Simulation summary

hafnium titanium nitride (HfTi$_{2}$N$_{3}$) (space group Immm) | r2SCAN | ΔH$_{f}$: -1.9 eV atom⁻¹
NaLiHfO3 (space group C2/c) | r2SCAN | ΔH$_{f}$: -2.9 eV atom⁻¹
calcium zinc germanide (Ca$_{2}$Zn$_{5}$Ge) (space group P2$_{1}$/m) | r2SCAN | ΔH$_{f}$: -0.3 eV atom⁻¹
CdAlSbS (space group R3m) | r2SCAN | ΔH$_{f}$: -0.6 eV atom⁻¹
scandium zirconium telluride (Sc$_{2}$ZrTe$_{4}$) (space group C2/m) | r2SCAN+rVV10 | ΔH$_{f}$: -1.3 eV atom⁻¹
stannite Cu$_{2}$CdGeS$_{4}$ | HSE06 | ΔH$_{f}$: -0.5 eV atom⁻¹
Th-Cu-Al compound ThCu$_{4}$Al$_{8}$ (space group I4/mmm) | r2SCAN | ΔH$_{f}$: -0.3 eV atom⁻¹
magnesium indium nitride (Mg$_{2}$InN) (space group Pmmn) | HSE06 | ΔH$_{f}$: -0.5 eV atom⁻¹
double perovskite Ba$_{2}$SmSbO$_{6}$ | r2SCAN | ΔH$_{f}$: -2.9 eV atom⁻¹
orthorhombic In$_{2}$W$_{3}$O$_{12}$ | HSE06 | ΔH$_{f}$: -2.0 eV atom⁻¹
Pr-Co-Ga compound Pr$_{2}$Co$_{15}$Ga$_{2}$ (space group R-3m) | r2SCAN | ΔH$_{f}$: 0.0 eV atom⁻¹
zinc tin oxide (Zn$_{2}$SnO$_{4}$) (space group P4$_{1}$22) | HSE06 | ΔH$_{f}$: -1.6 eV atom⁻¹
orthorhombic RbBF$_{4}$ | HSE06 | ΔH$_{f}$: -3.2 eV atom⁻¹ [expt.: formation enthalpy = -1880 kJ/mol (298.15 K, National Bureau of Standards critical evaluation of thermochemical measurements)]
PON (space group Cc) | r2SCAN+rVV10 | ΔH$_{f}$: -1.3 eV atom⁻¹ [expt.: PON (alloy, I-42d): formation enthalpy = -371.7 kJ/mol (298 K, high-temperature solution calorimetry in sodium molybdate melt)]
Ti-Mo-Cu compound Ti$_{2}$MoCu (space group P4/mmm) | r2SCAN | ΔH$_{f}$: -0.1 eV atom⁻¹
Co-Al compound CoAl$_{6}$ (space group Cmcm) | OFR2 | ΔH$_{f}$: -0.2 eV atom⁻¹